When Ga₂PAs in P3m1 is calculated with PBE, the volume per atom is 22 Å^3/atom. We ran PBE+U on Fe₃NiTi₂O₈ in C2/c and found that its volume per atom is 11 Å^3/atom. When HfTi₃N₄ in P4/mmm ((100)-plane biaxial strain: -1.5%) is calculated with MACE-MPA-0 (machine-learned potential), the volume per atom is 10 Å^3/atom. When NbWSe₄ in P6̄m2 (-1.5% axial strain in the [11̄00] direction) is calculated with rVV10, the volume per atom is 22 Å^3/atom. When tetragonal YC₂ in I4/mmm is calculated with MACE-MPA-0 (machine-learned potential), the volume per atom is 14 Å^3/atom. In experiments on it, the volume is 13.95 Å³/atom (diffraction). We ran LDA on NaLaTi₂O₆ in Pmm2 (at a pressure of 7.5 GPa) and found that its volume per atom is 11 Å^3/atom. We ran rev-vdW-DF2 on Ge₂As₂Te₅ in P3̄m1 (at a pressure of 3 GPa) and found that its volume per atom is 26 Å^3/atom. When InHF₂ in P4/mmm is calculated with SevenNet-l3i5 (machine-learned potential), the volume per atom is 18 Å^3/atom.